## orthorhombic manganese zirconium tungsten oxide (Mn$_2$ZrWO$_8$) [Cmmm, No. 65], (010) slab, t$_{film}$ = 3.5 Å
SevenNet-0 (machine-learned potential) results
remark: not the ground state
surface energy: 0.41 J/m²

## hexagonal titanium tungsten nitride (Ti$_2$W$_3$N$_5$) [P$\bar{6}$m2, No. 187]
MS-PBEl results
density of states within about 0.4 eV of the Fermi level: 0.286 states/eV per atom

## orthorhombic AlIn$_3$P$_3$As [Amm2, No. 38]
r2SCAN results
volume: 24.9 Å³ per atom

## Ti5Rh4Pt [P4/mmm], (110) surface, 6.1 Å film
r2SCAN results
mean distance to the nearest neighbour: 2.603 Å
distance between the film's outermost nuclei: 4.646 Å
shortest distance between two atoms: 2.513 Å

## monoclinic intermetallic TaNb$_3$Al$_{12}$ [P2/m, No. 10], Ge$_\text{Al}$ (site 1 of 6), on 1 of 24 sublattice sites
r2SCAN results
lattice constant a: 5.070 Å
lattice constant b: 5.420 Å
lattice constant c: 9.188 Å
mean distance from the doped site to its 12 nearest neighbours: 2.823 Å
change in volume per atom: 0.002 %

## Ta5Al6 [Cmmm]
r2SCAN results
calculated band gap: 0.00 eV

## tetragonal intermetallic PtPb$_3$Bi [P4$_2$/mnm, No. 136], In$_\text{Bi}$, on 1 of 8 sublattice sites
HSE06 results
density of states within about 0.4 eV of the Fermi level: 0.355 states/eV per atom

## rhombohedral intermetallic LaAuGa$_2$ [R$\bar{3}$m, No. 166], In$_\text{Ga}$, on 1 of 16 sublattice sites
r2SCAN results
density of states within about 0.4 eV of the Fermi level: 0.434 states/eV per atom

## tetragonal strontium indium nitride (Sr$_4$In$_2$N) [I4$_1$/amd, No. 141], Ca$_\text{Sr}$ (13-fold site), on 1 of 16 sublattice sites
PBEsol results
density of states within about 0.4 eV of the Fermi level: 0.467 states/eV per atom

## wurtzite InAs, Bi$_\text{In}$, on 1 of 18 sublattice sites
HSE06+SOC results
calculated widest gap near the Fermi level: 0.241 eV
calculated gap between filled and empty levels: 0.241 eV
largest spin moment on one atom: 0.000 μB
observed: InAs (wurtzite, P63mc): band gap 0.44 eV (nanostructure, 300 K, polarized photocurrent spectroscopy)

## orthorhombic hafnium zirconium nitride (Hf$_3$Zr$_6$N) [Cmc2$_1$, No. 36]
r2SCAN+SOC results
density of states within about 0.4 eV of the Fermi level: 0.738 states/eV per atom

## tetragonal USbS [P4/nmm, No. 129], Ti$_\text{U}$, on 1 of 8 sublattice sites
PBEsol+SOC results
density of states within about 0.4 eV of the Fermi level: 1.594 states/eV per atom
net spin moment of the cell: 13.24 μB
largest spin moment on one atom: 1.766 μB
largest orbital moment on one atom, in size: 2.008 μB

## tetragonal yttrium palladium germanide (Y$_2$PdGe$_2$) [P4/mbm, No. 127]
r2SCAN results
lattice constant a: 6.873 Å
lattice constant c: 4.367 Å

## cubic Cr [Pm$\bar{3}$n, No. 223], Li$_\text{Cr}$ (14-fold site), on 1 of 32 sublattice sites
HSE06 results
density of states within about 0.4 eV of the Fermi level: 0.457 states/eV per atom

## Ba2YO3F [P4/nmm], (100) surface, 10.8 Å film
LDA results
electron affinity: 1.38 eV

## monoclinic intermetallic Ta$_2$NbMo$_8$ [C2/m, No. 12]
PET-OMat-S (machine-learned potential) results
volume: 16.4 Å³ per atom

## monoclinic rubidium zinc iodide (RbZnI$_3$) [C2/m, No. 12], (001) slab, t$_{film}$ = 11.7 Å
PBEsol results
ionization potential: 5.76 eV

## MgInSnBi [P4mm], (110) surface, 9.7 Å film
r2SCAN results
remark: doubtful: the cells may differ in a second way, such as a distortion that only some of them made, so their differences needn't come from the stated change
work function: 4.13 eV

## tetragonal Al$_2$NiIr$_2$MnTi$_2$ [P$\bar{4}$m2, No. 115], Ru$_\text{Ir}$ (site 1 of 2), on 1 of 8 sublattice sites
PBEsol results
substitution energy: 0.64 eV

## cubic lanthanum cadmium oxide (La$_3$CdO$_4$) [Pm$\bar{3}$m, No. 221], P$_\text{O}$ (next to 6 La), x_P = 25%
LAK results
density of states within about 0.4 eV of the Fermi level: 0.364 states/eV per atom

## MoPt6Pd [P4/mmm], neutral Pd-on-Mo antisite, 32-atom cell
rev-vdW-DF2 results
density of states within about 0.4 eV of the Fermi level: 1.087 states/eV per atom

## orthorhombic intermetallic VAu$_6$Cu [Pmmm, No. 47]
PBEsol results
density of states within about 0.4 eV of the Fermi level: 0.715 states/eV per atom
largest spin moment on one atom: 2.487 μB

## monoclinic yttrium scandium aluminum nitride (YSc$_3$Al$_4$N$_8$) [Cm, No. 8], P$_\text{N}$ (site 5 of 8), x_P = 12.5%
evGW0@PBEsol results
calculated widest gap near the Fermi level: 2.256 eV
calculated gap between filled and empty levels: 2.256 eV

## tetragonal intermetallic Ir$_2$CoNi [I4/mmm, No. 139]
MACE-MPA-0 (machine-learned potential) results
elastic constant C44: 193.0 GPa
Poisson's ratio (Hill average): 0.281